DFT results

Formula  Symmetry  Case  Theory  Remark  Maximum zone-center phonon frequency (no LO-TO splitting) [1/cm]  experiment
Mn-Co-Pt-Al compound MnCoPt4Al2  R-3m  -  PET-OMat-S (machine-learned potential)  without LO-TO splitting  261  -
wurtzite gallium nitride  P63mc  +0.75% biaxial strain in the (0001) plane  PET-OMat-S (machine-learned potential)  without LO-TO splitting  664  unstrained GaN (P63mc): highest zone-centre phonon 692 cm⁻¹ (300 K, inelastic x-ray scattering)
SnSiO4  Imm2  -  rigid-ion Morse (force field)  without LO-TO splitting  1025  -
GeHf2N4  Pm  -  DFT (PBEsol)  without LO-TO splitting  873  -
niobium ditelluride  P63/mmc  -  DFT-LDA  without LO-TO splitting  264  NbTe2 (monoclinic distorted 1T, C2/m): highest zone-centre phonon 254.1 cm⁻¹ (Raman spectroscopy)
Ge2SnSe2Te  Imm2  -  PET-OMat-S (machine-learned potential)  without LO-TO splitting  171  -
tantalum niobium carbide TaNbC2  P4/mmm  -0.75% uniaxial strain along [110]  WC  without LO-TO splitting  618  -
α-sodium disulfide  -  at 0.5 GPa  PET-OMAD-S (machine-learned potential)  without LO-TO splitting  466  NaS (P63/mmc) at ambient pressure: highest zone-centre phonon 450 cm⁻¹ (powder, Raman)
hafnium tungsten oxide HfWO4  P4/mmm  -  DFT (PBE)  without LO-TO splitting  631  -
aluminum niobate  Cmmm  +3% uniaxial strain along [001], other dimensions held  SevenNet-l3i5 (machine-learned potential)  without LO-TO splitting  760  -
alpha-quartz germanium dioxide  P3121  -  rigid-ion Morse (force field)  without LO-TO splitting  1041  highest zone-centre phonon 960 cm⁻¹ (Raman)
marcasite-type FeSe2  Pnnm  +2% biaxial strain in the (010) plane  DFT (PBE)  without LO-TO splitting  294  -
MoCoAl2  P4/mmm  -  MACE-MPA-0 (machine-learned potential)  without LO-TO splitting  311  -
NbSSe  -  isolated sheet, +2% biaxial strain in its plane  PET-OMat-S (machine-learned potential)  without LO-TO splitting  333  -
Bi6Te5Se  P3m1  -  PET-OMAD-S+D3(BJ) (machine-learned potential)  without LO-TO splitting  153  -
GaSb3SeTe5  -  isolated sheet  DFT (PBEsol)  without LO-TO splitting  189  -